Calculated properties

With DFT (PBEsol), we obtain for AuCuSn₂ in P-6m2 (-2% uniaxial deformation along [1-100]) a volume of 20.2 Å³ per atom.
With DFT (PBE), we obtain for CsGeI₂Br in Pmmm a volume of 40.6 Å³ per atom.
With PET-MAD-S 1.6+D3(BJ) (machine-learned potential), we obtain for LiBrF in I4/mmm a volume of 17.1 Å³ per atom.
When TiAl2 (Cmmm) is measured, the volume is 16.09 Å³/atom (diffraction). Calculations on TiAl₂ in I4/mmm with RPBE yield a volume of 16.6 Å³ per atom.
With PBE+U, we obtain for Fe₃Al₂O₆ in Pnnm a volume of 11.9 Å³ per atom.
Calculations on HfTi2Si3C6 in P31m with DFT (PBE) yield a volume of 12.2 Å³ per atom.
With PBE+D3(BJ), we obtain for ordered Hf₀.₅Zr₀.₅Cl₄ in P-1 ((100) in-plane biaxial strain of -2.4%) a volume of 26.9 Å³ per atom.
Calculations on Cd₅Zn₅S₂Te₈ in Cm ((100) in-plane biaxial strain of +2%) with MACE-MPA-0 (machine-learned potential) yield a volume of 32.0 Å³ per atom.
Calculations on GaBNSb in R3m (P = 6 GPa) with PET-MAD-S 1.6 (machine-learned potential) yield a volume of 14.4 Å³ per atom.
With TPSS, we obtain for Au2Al5 in I4/mmm (at 8 GPa) a volume of 15.4 Å³ per atom.
With MACE-MPA-0 (machine-learned potential), we obtain for KLaRu₂S₆ in P4/mmm a volume of 20.7 Å³ per atom.
With optB88-vdW, we obtain for Ni₂PdSn in Fm-3m a volume of 14.4 Å³ per atom.
With DFT (PBEsol), we obtain for La2CoP2Se in P-6m2 a volume of 29.6 Å³ per atom.
Calculations on ordered CdSe₀.₅Te₀.₅ in P-4m2 ((001) in-plane biaxial strain of -1.6%) with DFT (PBEsol) yield a volume of 30.8 Å³ per atom.
Calculations on W₂AuAl₅ in P4/mmm ((001) in-plane biaxial strain of +1%) with DFT (PBE) yield a volume of 15.9 Å³ per atom.
With MACE-MPA-0+D3(BJ) (machine-learned potential), we obtain for BaSrHf₂O₆ in Fm-3m ((001) in-plane biaxial strain of -2.4%) a volume of 13.8 Å³ per atom.
Calculations on TaIrO4 in P21/c (at 5 GPa) with DFT (r2SCAN) yield a volume of 10.1 Å³ per atom.
In the lab, AgCl (Fm-3m) at ambient pressure shows a volume of 21.33 Å³/atom (diffraction). Calculations on chlorargyrite (silver monochloride) (P = 2 GPa) with DFT (PBEsol) yield a volume of 19.6 Å³ per atom.
With DFT (r2SCAN), we obtain for ordered AlAs₀.₅Sb₀.₅ in R3m a volume of 26.1 Å³ per atom.
With rev-vdW-DF2, we obtain for HfSnS₃Se in P3m1 a volume of 23.2 Å³ per atom.
With DFT (PBE), we obtain for Be₂YNbSi₂ in P-3m1 a volume of 15.0 Å³ per atom.
With MACE-MPA-0 (machine-learned potential), we obtain for ordered Ta₀.₅Nb₀.₅Co₃ in P4/mmm a volume of 12.2 Å³ per atom.
Experiment gives GaAsO4 (P3121) a volume of 13.61 Å³/atom (173 K, diffraction). Calculations on alpha-quartz-type gallium(III) arsenate with MACE-MPA-0 (machine-learned potential) yield a volume of 15.1 Å³ per atom.
As measured, KCdF3 (Pnma) has a volume of 16.13 Å³/atom (diffraction). With MS2, we obtain for cubic potassium cadmium trifluoride a volume of 17.0 Å³ per atom.
With DFT (PBEsol), we obtain for delta′-LiAl₃ (+0.75% uniaxial deformation along [111]) a volume of 16.2 Å³ per atom.
Calculations on ordered ZnS₀.₅Te₀.₅ in P3m1 (P = 1.5 GPa) with Stillinger-Weber (force field) yield a volume of 23.9 Å³ per atom.
Calculations on NiZnTi₂O₆ in R3 with rigid-ion Morse (force field) yield a volume of 10.4 Å³ per atom.
With MACE-MPA-0 (machine-learned potential), we obtain for CaZrTa₂O₈ in C2 a volume of 12.1 Å³ per atom.
With DFT (PBEsol), we obtain for Zn₂PdAl in F-43m a volume of 14.1 Å³ per atom.
Calculations on AuSbO₂ in P3m1 with DFT (PBEsol) yield a volume of 16.3 Å³ per atom.
Measurements on unstrained AlCu (C2/m) find a volume of 14.03 Å³/atom (diffraction). With PET-MAD-S 1.6 (machine-learned potential), we obtain for AlCu in P2₁/m ((010) in-plane biaxial strain of -1%) a volume of 13.3 Å³ per atom.
Calculations on ordered Ga₀.₄Al₀.₆P in I-4m2 (P = 3 GPa) with GFN1-xTB (tight binding) yield a volume of 21.0 Å³ per atom.